Simulation summary

Crystal & Space group & experiment & Theory & Remark & Result \\
\hline
Rh$_{2}$Si & Pnma, no. 62 & - & BEEF-vdW & - & enthalpy of formation -0.71 eV/atom \\
Mn2O3 & Pbca & a = 9.405, b = 9.423, c = 9.416 Å (diffraction, on the paper's own axes) & PBE+U & - & a 9.622 Å; lattice parameter b 9.629 Å; c 9.590 Å \\
9R-barium ruthenate & - & highest zone-centre phonon 625 cm⁻¹ (9-layer polytype, single crystal, 300 K, Raman scattering) & revPBE+D3 & without LO-TO splitting & highest-frequency Γ mode without LO–TO splitting 624 1/cm \\
xenotime-type scandium phosphate & - & - & LAK & without LO-TO splitting & highest-frequency Γ mode without LO–TO splitting 1076 1/cm \\